First-principles data

compound & symmetry & case & theory & calculated smallest valence-to-conduction band gap at the same k-point [eV] & experiment \\
\hline
rhombohedral bismuth triiodide & - & 2D form, 2 layers thick & PBE+D3(BJ) & 2.467 & bulk BiI3 (R-3): smallest direct gap = 1.96 eV (single crystal, spectroscopic ellipsometry) \\
rock-salt tin telluride & - & (001) face, 12.6 Å thick layer & WC & 0.358 & bulk SnTe (rock salt, Fm-3m): band gap = 0.18 eV \\
Pb2SSe & P2/m & (110) surface, 7.4 Å film & DFT-LDA & 0.791 & bulk PbS0.5Se0.5 (alloy, Fm-3m): band gap = 0.33 eV (300 K) \\
SnSiGe$_2$ & R3m & (11$\bar{2}$0) face, 4.2-Å-thick slab passivated with hydrogen & GGA-PBE & 1.973 & - \\
Al$_2$PAs & R3m & (11$\bar{2}$0) face, 17.8 Å thick layer & HSE & 2.128 & - \\
hexagonal-diamond Ge & P63/mmc & (11-20) surface, 12.0 Å film, hydrogen-capped & DFT-LDA & 1.008 & - \\
YInScAlN4 & Cm & (010) surface, 8.8 Å film & GGA-PBE & 1.316 & - \\
WSSe & P$\bar{3}$m1 & 2D form, 4 layers thick & PBE+D3(BJ) & 1.739 & WSSe (alloy, P63/mmc): optical gap = 1.77 eV (1 layer, micro-photoluminescence peak) \\
MgZnSe$_2$ & R3m & (11$\bar{2}$0) face, 8.1 Å thick layer & HSE06@PBE & 3.356 & - \\
In$_2$AlAs$_3$ & Imm2 & (010) face, 6.3 Å thick layer & DFT-LDA & 0.879 & - \\
wurtzite aluminum phosphide & - & (11$\bar{2}$0) face, 7.8 Å thick layer & r²SCAN & 2.255 & bulk AlP (F-43m): smallest direct gap = 3.62 eV \\
GeSiO$_4$ & C222$_1$ & (110) face, 5.1 Å thick layer & GGA-PBE & 4.276 & - \\